Calculated properties

gadolinium(III) nitride (Fm-3m, cubic) | PET-OMat-S (machine-learned potential) (remark: without LO-TO splitting) | ω_max(Γ) 71 cm-1
ordered Hg0.5Zn0.5Se0.5Te0.5 (P3m1, trigonal) | WC (remark: without LO-TO splitting) | ω_max(Γ) 212 cm-1
indium(II) sulfide (R3m, rhombohedral) | LDA (remark: without LO-TO splitting) | ω_max(Γ) 299 cm-1 [experimental value: InS (Pnnm): highest zone-centre phonon 317.6 cm⁻¹ (single crystal, 300 K, Raman scattering)]
ordered Ge0.125Si0.875 (P3m1, trigonal) | GFN1-xTB (tight binding) (remark: without LO-TO splitting) | ω_max(Γ) 444 cm-1
ordered PbZr0.5Ti0.5O3 (Pmm2, orthorhombic) | rVV10+U (remark: without LO-TO splitting) | ω_max(Γ) 690 cm-1
ordered W0.75Mo0.25O3 (Pmm2, orthorhombic) | PBEsol (remark: without LO-TO splitting) | ω_max(Γ) 1025 cm-1
MnGa (P4/mmm), on the lattice of TiGa | PET-OMat-S (machine-learned potential) (remark: without LO-TO splitting) | ω_max(Γ) 186 cm-1
Ga2AlIn3S3Se3 (Cm, monoclinic) | PET-MAD-S 1.6+D3(BJ) (machine-learned potential) (remark: without LO-TO splitting) | ω_max(Γ) 371 cm-1